Calculated properties

Measurements on Si (Fd-3m) at ambient pressure find a volume of 20.02 Å³/atom (298 K, diffraction). Within GGA-PBEsol, diamond cubic Si (under 4.5 GPa) is found to have a mean atomic volume of 19.2 Å³ per atom.

In experiments on AgCd (Pm-3m), the volume is 18.46 Å³/atom (diffraction). AgCd (Pm-3m) was studied in GGA-PBEsol, where its mean atomic volume equals 18.1 Å³ per atom.

In experiments on unstrained NbKO3 (P4mm), the volume is 12.98 Å³/atom (diffraction). Within LAK, rhombohedral NbKO3 (biaxial ε∥ = -2.25%, (0001) plane) is found to have a mean atomic volume of 13.0 Å³ per atom.

Within r²SCAN, AlCuCoTa (P4mm, no. 99) is found to have a mean atomic volume of 13.1 Å³ per atom.

In experiments on unstrained NbC (Fm-3m), the volume is 11.16 Å³/atom (diffraction). rock-salt NbC (Fm-3m) (-1.2% uniaxial strain along [110]) was studied in GGA-PBEsol, where its mean atomic volume equals 10.9 Å³ per atom.

Within AM05, GaBNP (P3m1) (+2.4% biaxial strain in the (0001) plane) is found to have a mean atomic volume of 12.2 Å³ per atom.

NiLiBC (P4/nmm, no. 129) was studied in r²SCAN, where its mean atomic volume equals 10.9 Å³ per atom.

In experiments on Ti (P63/mmc) at ambient pressure, the volume is 17.64 Å³/atom (diffraction). Within GFN1-xTB (tight binding), alpha-Ti (under 4.5 GPa) is found to have a mean atomic volume of 17.8 Å³ per atom.